Computed values

In2GaN3 in P-3m1, no. 164 was studied in PBEsol, where its theoretical electronic band gap equals 0.42 eV.

N substituting for C (3-fold site) in Y2Cr2C3 in C2/m (1 in 12) was studied in r²SCAN, where its mean density of states in a window of roughly ±0.4 eV centred on E_F equals 0.578 states/eV per atom.

Ruthenium incorporated on the tantalum sublattice in tantala (Ta2O5) in Cmmm, no. 65 (site fraction 1/8) was studied in PBEsol+U (remark: doubtful), where its theoretical maximum gap around the Fermi energy equals 0.660 eV. Experimentally, undoped Ta2O5 (Amm2) has a band gap of 4.0 eV (powder, diffuse reflectance).

Lutetium incorporated on the lanthanum sublattice (10-fold site) in La3Pt2 in R-3, no. 148 (site fraction 1/18) was studied in PBEsol, where its mean density of states in a window of roughly ±0.4 eV centred on E_F equals 0.949 states/eV per atom.

MgV2Se4 in C2/m was studied in PBEsol, where its average volume per atom equals 18.5 A^3/atom.

Within HSE06, hafnium incorporated on the zirconium sublattice (9-fold site) in Zr2Ni2Si3 in P21/m, no. 11 (site fraction 1/8) is found to have a ΔE_sub of 0.43 eV.

TbNiAl2 in Cmcm, no. 63 was studied in PBEsol+U+SOC, where its mean density of states in a window of roughly ±0.2 eV centred on E_F equals 0.497 states/eV per atom, its largest on-site spin moment equals 5.931 μ_B and its magnitude of the largest atomic orbital magnetic moment equals 1.349 μ_B.

A neutral H interstitial in Ca2RhN2 in I4/mmm (25-atom cell) was studied in r²SCAN, where its maximum change in position of a host atom equals 0.049 Å.

Within HSE12s, the (110) TaPt surface in P4/nmm, no. 129 (7.1 Å slab) is found to have a WF of 4.71 eV.

WRh8 in I4/mmm, no. 139 was studied in LDA (remark: doubtful: it includes the strain energy of another functional's geometry), where its ΔH_f equals -0.14 eV per atom.

A neutral missing cadmium atom in K2CdSn in Cmcm, no. 63 (32-atom supercell, referenced to the pure elements) was studied in r²SCAN, where its defect formation enthalpy ΔH_f equals 1.44 eV.

Within r²SCAN, a neutral missing arsenic atom (9-fold site) in HfCo6As4 in P-6m2, no. 187 (33-atom supercell, referenced to the pure elements) (remark: doubtful: it includes the strain energy of another functional's geometry) is found to have a defect formation enthalpy ΔH_f of 2.15 eV.

O substituting for N (site 2 of 3) in Hf5TiC3N3 in P3m1 (1 in 9) was studied in r²SCAN, where its lattice constant a equals 3.217 Å, its length of lattice vector c equals 15.70 Å, its mean dopant–neighbour distance over the 6 closest atoms equals 2.376 Å and its volumetric strain based on volume per atom equals 0.179 %.

Phosphorus incorporated on the nitrogen sublattice in Ag3NO3Se in R3c, no. 161 (site fraction 1/4) was studied in HSE06 (remark: doubtful: it includes the strain energy of another functional's geometry), where its ΔE_sub equals -1.29 eV.

Sn substituting for Ir in Ca2FeIrO6 in C2/m (1 in 4) was studied in PBEsol (remark: not the ground state), where its mean density of states in a window of roughly ±0.4 eV centred on E_F equals 0.529 states/eV per atom, its spin polarization ratio near the Fermi energy equals -41.33 %, its total spin moment per cell equals 10.96 μ_B and its largest on-site spin moment equals 1.926 μ_B.

Within MS0, Sr3Zn3Ga in P-1, no. 2 (remark: doubtful: it includes the strain energy of another functional's geometry) is found to have a ΔH_f of -0.25 eV per atom.

Within r²SCAN, MoPd2Si3 in Pmc21, no. 26 is found to have a ΔH_f of -0.50 eV per atom.

PdRh3Ni in Cm was studied in r²SCAN, where its mean density of states in a window of roughly ±0.4 eV centred on E_F equals 1.574 states/eV per atom and its mixing enthalpy with respect to I4/m Rh4Ni and I4/m Pd4Ni equals 55.10 meV per atom.

the (110) ZrRuFeSn surface in F-43m, no. 216 (11.1 Å slab) was studied in r²SCAN (remark: doubtful), where its average nearest-neighbour interatomic distance equals 2.692 Å, its vertical distance between the film's topmost and bottommost nuclei equals 9.505 Å and its min. internuclear distance equals 2.623 Å.

Within PBEsol, the (001) Nb8Fe surface in Fmmm, no. 69 (20.5 Å slab) is found to have a γ_surf of 2.49 J/m^2.

Neutral oxygen in an interstitial position in Al3PSb2 in Pm, no. 6 (48-atom supercell, referenced to the pure elements) was studied in MACE-MPA-0 (machine-learned potential), where its defect formation enthalpy ΔH_f equals -2.61 eV.

Within PBEsol, InTeS in P21/c, no. 14 is found to have an average volume per atom of 27.1 A^3/atom.

Within PBEsol, Ga4AlN2P3 in Cm, no. 8 is found to have an average volume per atom of 16.4 A^3/atom.

Within N12, CsNaLaRuO6 in F-43m, no. 216 is found to have a mean density of states in a window of roughly ±0.4 eV centred on E_F of 0.534 states/eV per atom and a mixing enthalpy with respect to Fm-3m Cs2LaRuO6 and Fm-3m Na2LaRuO6 of 6.024 meV per atom.

Within SevenNet-l3i5 (machine-learned potential), Mn substituting for Ni in PtNi3 in P63/mmc (1 in 18) is found to have a ΔE_sub of -0.24 eV.

the (001) A15 iron surface (5.0 Å slab) was studied in r2SCAN+rVV10, where its mean density of states in a window of roughly ±0.2 eV centred on E_F equals 0.707 states/eV per atom, its spin polarization ratio near the Fermi energy equals -66.33 % and its largest on-site spin moment equals 3.088 μ_B.

Within BEEF-vdW, a 2D sheet of tetragonal H4NI (number of layers: 1) is found to have an ionization potential of 6.84 eV.

A neutral nitrogen-on-zinc antisite defect in V2ZnN in P63/mmc, no. 194 (simulation box of 32 atoms) was studied in HISS, where its mean density of states in a window of roughly ±0.4 eV centred on E_F equals 0.393 states/eV per atom.

Within r²SCAN, aluminum incorporated on the zinc sublattice (site 2 of 3) in Mg2Zn5Te7 in Imm2, no. 44 (site fraction 1/10) is found to have a lattice constant a of 4.488 Å, a b-axis length of 30.72 Å, a length of lattice vector c of 6.165 Å, a mean dopant–neighbour distance over the 4 closest atoms of 2.687 Å and a volumetric strain based on volume per atom of 1.147 %.

the (001) Zr3Zn2O surface in P4132, no. 213 (5.4 Å slab) was studied in PBEsol, where its theoretical electronic band gap equals 0.00 eV.

A (100) film of Zr2Sn (about 8 Å thick, with Al for the outermost Sn) was studied in HSE06, where its mean density of states in a window of roughly ±0.2 eV centred on E_F equals 0.996 states/eV per atom.

Within WC, copper incorporated on the germanium sublattice in cubic indium germanate (site fraction 1/8) is found to have a total spin moment per cell of 1 μ_B and a largest on-site spin moment of 0.370 μ_B.